Calculated properties

tetragonal InAlP₂ [P4̄m2], under biaxial strain of -1% in the (001) plane; GFN1-xTB (tight binding); volume: 23.7 Å³ per atom
cubic VO; PBEsol; density of states within about 0.2 eV of the Fermi level: 1.145 states/eV per atom; mean Fermi velocity: 4.472 10⁵ m/s
orthorhombic W₂MoO₉ [Cmmm], under biaxial strain of +1% in the (001) plane; HSE06@PBE; computed smallest direct gap: 2.527 eV
orthorhombic TaNbAs₂ [Imm2], under biaxial strain of +2.4% in the (100) plane; r2SCAN; energy relative to the unstrained cell: 16.35 meV/atom; mean in-plane stress, positive in tension: 6.278 GPa
orthorhombic CuFeCoAu [Pmm2], under biaxial strain of +0.8% in the (001) plane; PBE; lattice constant a: 3.007 Å; lattice constant b: 3.050 Å; lattice constant c: 5.869 Å; density: 11.58 g/cm³; mean distance to the nearest neighbour: 2.531 Å; shortest distance from Au to its first shell of neighbours: 2.677 Å
KCu4S3 [P4/mmm]; PET-OMat-S (machine-learned potential); formation energy: -0.42 eV per atom
hexagonal In₂GaAlO₆ [P6̄m2], -1.5% uniaxial deformation along [112̄0]; LDA; volume: 10.9 Å³ per atom
trigonal AlGaN₂ [P3m1]; PET-OMAD-S (machine-learned potential); elastic constant C44: 91.69 GPa; Poisson's ratio (Hill average): 0.263; Vickers hardness (empirical estimate): 16.04 GPa; longitudinal speed of sound in a polycrystal: 8.350 km/s; transverse speed of sound in a polycrystal: 4.736 km/s; elastic Debye temperature: 706.5 K
cubic Cd₂LiGe [F4̄3m], pressure: 3 GPa; PBEsol; density of states within about 0.2 eV of the Fermi level: 0.391 states/eV per atom; mean Fermi velocity: 9.313 10⁵ m/s
orthorhombic TlGaSeTe [Fmmm]; PBE; density: 6.627 g/cm³; mean distance to the nearest neighbour: 2.751 Å; lattice constant a: 6.741 Å; lattice constant b: 11.83 Å; lattice constant c: 12.08 Å; mean distance from the Tl site to its 10 nearest neighbours: 3.543 Å
2H-SnS₂ [P3̄m1], -0.5% uniaxial deformation along [11̄00]; GW (G₀W₀@PBE); computed smallest direct gap: 2.644 eV [measured: unstrained SnS2 (P-3m1): smallest direct gap 2.88 eV (optical measurement)]
SnSiO4 [Cmmm], +2% biaxial strain in the (001) plane; PBEsol+D3(BJ); hole mass (harmonic mean over directions): 1.395 m_e